Simulation summary

crystal; symmetry; functional; V/N [A^3/atom]; observed
CsSrPSeS3; Pnma, orthorhombic; r²SCAN+rVV10; 29.0; -
PrPdCd4; Cmcm, orthorhombic; r2SCAN; 23.0; -
LiLaI4; I4_1/a, tetragonal; r²SCAN+rVV10; 36.8; -
KRu2Ge2; Fddd; r2SCAN; 21.1; -
BaYCuSe3; Cmcm; r²SCAN+rVV10; 25.5; -
HgCdGeTe4; I-4, tetragonal; r²SCAN+rVV10; 32.7; -
Rb2AuBi; Cmcm; r²SCAN+rVV10; 38.2; -
RbBiS2; C2/c, monoclinic; r2SCAN; 33.6; -
Cu2NiMnO6; R3, rhombohedral; r²SCAN+U; 9.4; -
WSiO4; C2/m; PBEsol; 9.4; -
tantalum oxytrifluoride; Imm2, orthorhombic; r²SCAN+rVV10; 12.6; -
InTaOF4; C2, monoclinic; r²SCAN+rVV10; 15.6; -
MgCu2-type BaPt2; -; PBE; 21.6; -
SnBr2; P-3m1; HSE06+D3; 33.0; -
LaTh3; Pm-3m, cubic; r²SCAN+rVV10; 31.9; -
iron(II,III) oxide; Imma, orthorhombic; r²SCAN+U; 10.7; Fe3O4 (Fd-3m): volume = 10.54 Å³/atom (12 K, diffraction)
CaGeH; P4/nmm, tetragonal; r2SCAN; 17.2; -
LiSb(CO3)2; R-3, rhombohedral; r2SCAN; 10.7; -
Li3IrAl2; P-3m1, trigonal; r2SCAN; 14.9; -
CsHgAs; P6_3/mmc, hexagonal; r²SCAN+rVV10; 34.2; -
BaMgH4; Cmcm, orthorhombic; r2SCAN; 13.5; -
Na3ScAl2F12; C2; r2SCAN; 14.1; -
In3SbTe2; P-3m1; r²SCAN+rVV10; 28.9; -
CaRhIr; Imma, orthorhombic; r²SCAN+rVV10; 17.5; -